Simulation summary

1. Mg3ZnO4 (R-3m): DFT (LDA) formation enthalpy -2.53 eV per atom
2. Mo$_{5}$Sc (C2/m), at 3 GPa: AM05 calculated band gap E$_{g}$ 0.00 eV
3. CuNb$_{5}$ (P4/mmm): DFT-PBEsol V/N 16.5 A^3/atom
4. BaAl2S4 (I422): PET-MAD-S 1.6 (machine-learned potential) C$_{44}$ 22.45 GPa, Hill-averaged Poisson ratio 0.243, v$_{L}$ (polycrystal) 4.701 km s⁻¹, aggregate shear-wave velocity V$_{S}$ 2.737 km s⁻¹, Debye temperature derived from elastic moduli 306.0 K
5. Sr$_{2}$GeSe$_{3}$ (P$\bar{3}$m1): DFT (r2SCAN) (remark: without LO-TO splitting) ω$_{max}$(Γ) 187 cm^-1
6. ZrHf$_{2}$CN$_{2}$ (I4mm): DFT-PBEsol calculated band gap E$_{g}$ 0.00 eV
7. GaTiSc$_{2}$C (P4/mmm): LDA (VWN) density of states within about 0.2 eV of the Fermi energy 0.492 states/eV per atom
8. Al$_{3}$GaBAs$_{5}$ (R3m), (0001) in-plane biaxial strain of +0.75%: DFT-PBEsol V/N 21.2 A^3/atom
9. TiMnRhSn (F-43m): DFT (LDA) lowest zone-center optical phonon frequency (negative if imaginary) 214.1 cm^-1
10. rhombohedral dibismuth triselenide, -1.5% uniaxial deformation along [0001]: rVV10 (remark: without LO-TO splitting) ω$_{max}$(Γ) 169 cm^-1; vs experiment: Bi2Se3 (R-3m): highest zone-centre phonon 178 cm⁻¹ (at 4 K, by Raman scattering, on a single crystal)
11. Cu$_{3}$Ti (Pmmn): HSE12 density of states within about 0.2 eV of the Fermi energy 0.458 states/eV per atom
12. AlGa$_{2}$PdPt$_{2}$Ti$_{3}$ (Amm2): SevenNet-l3i5 (machine-learned potential) (remark: without LO-TO splitting) ω$_{max}$(Γ) 292 cm^-1
13. strontium yttrate (SrY$_{2}$O$_{4}$) (Fd$\bar{3}$m): r2SCAN+rVV10 m$_{h}$* (harmonic average over directions) 1.514 m0
14. AuVHf$_{2}$ (P4/mmm): hybrid DFT (HSE06) (remark: without LO-TO splitting) ω$_{max}$(Γ) 253 cm^-1
15. BeRbBr$_{2}$Cl (Cmc2$_{1}$): AM05 (remark: doubtful: it includes the strain energy of another functional's geometry) energy relative to the composition-weighted average of RbBeCl$_{3}$ and RbBeBr$_{3}$ in their Cmc21 forms -2.192 meV/atom
16. La$_{4}$Sr$_{2}$BaO$_{9}$ (R3): hybrid DFT (HSE06) calculated band gap E$_{g}$ 4.59 eV
17. Mg2GeO4 (Cmc21), on the lattice of Mg2SiO4: DD-PBE0+SOC calculated E$_{g}$ (direct) 7.402 eV; vs experiment: Mg2GeO4 (spinel, Fd-3m): optical gap 5.1 eV (film, spectroscopic ellipsometry)
18. Hg$_{2}$Ge$_{2}$P$_{3}$As (C2): DFT-PBEsol lattice parameter a 12.41 angstrom, length of lattice vector b 5.734 angstrom, lattice parameter c 5.766 angstrom, calculated density 6.499 g/cm3, ⟨d$_{NN}$⟩ 2.400 angstrom, β (conventional cell) 117.2 °
19. Zn3Ga3Te2SeI3 (P31m): rVV10 bulk modulus B$_{0}$ 24 GPa
20. GeBi$_{2}$Se$_{4}$ (R$\bar{3}$m): rVV10 bulk modulus B$_{0}$ 40 GPa
21. Co2NiAl3 (C2/m), -4.5% biaxial strain in the (001) plane, other dimensions held: PET-OMat-S (machine-learned potential) lowest zone-center optical phonon frequency (negative if imaginary) 182.8 cm^-1
22. TaSnSe2 (P-6m2), -1.5% uniaxial strain along [1-100]: DFT-PBEsol lowest zone-center optical phonon frequency (negative if imaginary) 28.97 cm^-1
23. SnGa$_{2}$ZnN$_{4}$ (Pmm2): hybrid DFT (HSE06) calculated band gap E$_{g}$ 1.11 eV
24. GaB2P2Sb (P3m1), at 20 GPa: DFT-PBEsol V/N 14.3 A^3/atom
25. BaPbO3 (R-3): optB88-vdW formation enthalpy -1.98 eV per atom
26. Sc$_{4}$P$_{3}$S (Cmmm): r2SCAN+SOC V/N 18.5 A^3/atom
27. ZnAu$_{2}$CdBa (F222): DFT (LDA) density of states within about 0.2 eV of the Fermi energy 0.425 states/eV per atom
28. AlAg$_{3}$ (Cmmm): DFT-PBEsol intrinsic resistivity at 300 K 6.1 uOhm cm; vs experiment: AlAg3 (P4332): resistivity 36.4 μΩ cm (298 K, printed as conductivity)
29. Co$_{2}$Gd$_{2}$Si$_{3}$Ge$_{3}$ (C2): DFT-PBEsol mean Si NN distance 2.190 angstrom, mean Ge NN distance 2.304 angstrom
30. silver(I) metaphosphate (AgPO$_{3}$) (C2/m): DFT (LDA) V/N 10.6 A^3/atom; vs experiment: AgPO3 (P21/c): volume 13.11 Å³/atom (diffraction)
31. SnCuLaS$_{3}$ (P2$_{1}$/m), (001)-plane biaxial strain: +2%, cell clamped out of plane: DFT (r2SCAN) (remark: doubtful: it relaxed to a cell whose proportions differ from the given one's by over 8%) lowest zone-center optical phonon frequency (negative if imaginary) 48.91 cm^-1, mean high-frequency relative permittivity 6.997, n$_{∞}$ (orientational average) 2.645
32. Ti3InN2 (P63/mmc): DFT (r2SCAN) intrinsic resistivity at 300 K 83.6 uOhm cm